Calculated properties

- BaPdCuGa (R3m), +1.5% biaxial strain in the (0001) plane: PET-OMAD-S (machine-learned potential) frequency of the lowest Γ-point optical mode (negative values denote imaginary frequencies) 45.48 cm^-1
- MoCu3 (P63/mmc): DFT (r2SCAN) volume 13 Å^3/atom
- Ru2HfP2 (I4/mmm): DFT (PBEsol) DOS within ~0.2 eV of EF 0.338 states/eV per atom
- RbKLiP (P63mc): DFT (PBEsol) (remark: without LO-TO splitting) maximum zone-center phonon frequency (no LO-TO splitting) 293 cm^-1
- Ti2Co (I4/mmm): optB88-vdW DOS within ~0.2 eV of EF 0.898 states/eV per atom, average Fermi velocity 2.712 10⁵ m/s, spin polarization P close to the Fermi level 4.64 %, largest atomic spin magnetic moment 0.233 μ_B
- Al2BAs3 (I-4m2): DFT (r2SCAN) a-axis length 3.776 Å, c lattice constant 16.59 Å, density 4.066 g/cm^3, ⟨dNN⟩ 2.306 Å, smallest first-neighbour distance of arsenic 2.206 Å, distance from arsenic to the furthest atom in its first coordination sphere 2.420 Å
- NbPb2CGe2 (I-4m2): hybrid DFT (HSE06) volume 23 Å^3/atom
- Pb3Ca2BaS6 (C2/m): MACE-MPA-0+D3(BJ) (machine-learned potential) volume 26 Å^3/atom
- WZ gallium arsenide, +3% biaxial strain in the (11-20) plane: hybrid DFT (HSE06) a-axis length 4.084 Å, c lattice constant 6.797 Å, density 5.002 g/cm^3, ⟨dNN⟩ 2.479 Å, smallest first-neighbour distance of arsenic 2.479 Å, distance from arsenic to the furthest atom in its first coordination sphere 2.530 Å; vs lab value: unstrained GaAs (F-43m): density = 5.3165 g/cm³ (300 K); unstrained GaAs (P63mc): a = 3.989, c = 6.564 Å (powder)
- YCaC4 (Cmmm), +2% uniaxial strain along [001]: DFT (PBEsol) (remark: without LO-TO splitting) maximum zone-center phonon frequency (no LO-TO splitting) 1775 cm^-1
- HfY2MgO6 (R-3): DFT (LDA) frequency of the lowest Γ-point optical mode (negative values denote imaginary frequencies) 128.2 cm^-1
- Bi2Mg2Sr (P-3m1): DFT (PBEsol) volume 31 Å^3/atom
- MgCdSTe (R3m), -1% biaxial strain in the (0001) plane: DFT (r2SCAN) a-axis length 4.271 Å, c lattice constant 21.58 Å, density 4.330 g/cm^3, ⟨dNN⟩ 2.597 Å, smallest first-neighbour distance of sulfur 2.540 Å, distance from sulfur to the furthest atom in its first coordination sphere 2.548 Å
- Ga5In3Se5S3 (P3m1), at 4 GPa: HSE06+D3(BJ) (remark: without LO-TO splitting) maximum zone-center phonon frequency (no LO-TO splitting) 350 cm^-1
- Al6AgTi (P4/mmm), on the lattice of TiCuAl6: HISS calculated bandgap 0.0 eV
- Sr2CoZnO2Se2 (P3m1), -1.5% uniaxial strain along [11-20]: DFT (PBEsol) (remark: not the ground state; doubtful: the k-mesh, or the interpolation on it, may be too coarse; without LO-TO splitting) maximum zone-center phonon frequency (no LO-TO splitting) 619 cm^-1
- GeSi7 (I-42m): M11 calculated min. direct gap 5.227 eV
- InSeS (P21/c): PET-OMat-S (machine-learned potential) Hill-averaged shear modulus GH 14.50 GPa, Hill-averaged Young's modulus 36.48 GPa, VRH Poisson's ratio 0.258, polycrystalline longitudinal elastic wave velocity vl 3.122 km/s, transverse acoustic velocity vT in polycrystalline form 1.783 km/s, θD from elastic constants 195.7 K
- PbCs2S2O8 (R-3m): G0W0+BSE binding energy of the lowest zero-momentum exciton 1.186 eV, excitation energy of the lowest-lying bright excitonic state 5.316 eV, n_BSE(589 nm) 1.806
- InN (F-43m), -1.6% biaxial strain in the (001) plane: DFT (r2SCAN) strain energy Es 3.734 meV/atom, direction-averaged in-plane stress σip (positive for tension) -2.325 GPa
- Pt2Sn3S8Se2 (P3m1): r²SCAN+D3(BJ) frequency of the lowest Γ-point optical mode (negative values denote imaginary frequencies) 14.34 cm^-1
- PtLa2Si3 (Imm2): PET-OMAD-S (machine-learned potential) formation energy per atom -1.0 eV atom⁻¹
- AlHg2LiSe4 (I-4): DFT (PBEsol) (remark: without LO-TO splitting) maximum zone-center phonon frequency (no LO-TO splitting) 365 cm^-1
- Cu2V3 (I4/mmm), at 4 GPa: hybrid DFT (HSE06) volume 12 Å^3/atom